1. monoclinic SnGe4Si7 in Cm, under biaxial strain of -3% in the (010) plane: PET-OMat-S (machine-learned potential) cell volume per atom 21.6 Å³/atom
2. rhombohedral GeI3 in R-3, under biaxial strain of -3% in the (10-10) plane: rev-vdW-DF2 cell volume per atom 40.5 Å³/atom
3. cubic ordered Hf0.5Zr0.5Fe2 in F-43m, ε_[001] = +2%, uniaxial: r²SCAN+rVV10 cell volume per atom 14.7 Å³/atom
4. monoclinic ordered Mo0.25W0.75Rh2 in Cm, atomic ordering with Cm symmetry: PBEsol cell volume per atom 14.0 Å³/atom
5. orthorhombic strontium tantalum niobium oxide (Sr2TaNbO7) in Amm2: SevenNet-l3i5 (machine-learned potential) cell volume per atom 14.5 Å³/atom
6. orthorhombic Zn8SSe2Te5 in Pmm2: HSE06 cell volume per atom 26.2 Å³/atom
7. monoclinic gallium telluride (Ga5Te6) in C2/m: r2SCAN cell volume per atom 26.3 Å³/atom
8. trigonal ZrSnS2Se2 in P3m1, under biaxial strain of +1.2% in the (0001) plane: r²SCAN+D3(BJ) cell volume per atom 24.7 Å³/atom
9. orthorhombic Ti6NbAl5 intermetallic in Cmmm: PBEsol cell volume per atom 16.0 Å³/atom
10. tetragonal gadolinium manganese silicide (GdMn2Si2) in I4/mmm, under biaxial strain of -0.8% in the (001) plane: optPBE-vdW cell volume per atom 15.8 Å³/atom
11. monoclinic lithium niobium oxide (LiNbO3) in C2/m: SevenNet-l3i5 (machine-learned potential) cell volume per atom 12.5 Å³/atom [measured: LiNbO3 (R3c): volume = 10.62 Å³/atom (293 K, diffraction)]
12. Nb3In in Pm-3n, +0.75% uniaxial strain along [110]: PBEsol cell volume per atom 18.1 Å³/atom [measured: unstrained Nb3In (Pm-3n): volume = 18.64 Å³/atom (diffraction)]
13. tetragonal copper selenide (CuSe) in I4/m: N12 cell volume per atom 20.5 Å³/atom [measured: CuSe (P63/mmc): volume = 19.31 Å³/atom (diffraction)]
14. SrCu6F8 in R-3: PBEsol cell volume per atom 12.3 Å³/atom
15. triclinic C6H12AgN2O8 in P-1: rVV10 cell volume per atom 9.2 Å³/atom
16. YCrGa5 in P4/mmm, spins ferromagnetic: rMS-RPBEl cell volume per atom 18.6 Å³/atom
17. trigonal TiTa3CN3 in P3m1: r2SCAN cell volume per atom 10.7 Å³/atom
18. tetragonal Ru2Al3 intermetallic in I4/mmm: SevenNet-l3i5 (machine-learned potential) cell volume per atom 13.8 Å³/atom
19. trigonal Ti3S4Te2 in P3m1: rev-vdW-DF2 cell volume per atom 21.4 Å³/atom
20. monoclinic Hf3Ta2Co2 intermetallic in C2/m: MACE-MPA-0 (machine-learned potential) cell volume per atom 17.4 Å³/atom
21. V3Cr5 in P4/mmm, +1% biaxial strain in the (110) plane: r2SCAN cell volume per atom 12.0 Å³/atom
22. hexagonal tin telluride (SnTe2) in P63mc, ε_[0001] = -1.5%, uniaxial: rev-vdW-DF2 cell volume per atom 31.3 Å³/atom
23. monoclinic Fe2Au6Li intermetallic in C2/m: MACE-MPA-0 (machine-learned potential) cell volume per atom 16.3 Å³/atom
24. tetragonal GdSF in P4/nmm: MACE-MPA-0 (machine-learned potential) cell volume per atom 17.2 Å³/atom [measured: volume = 16.75 Å³/atom (diffraction)]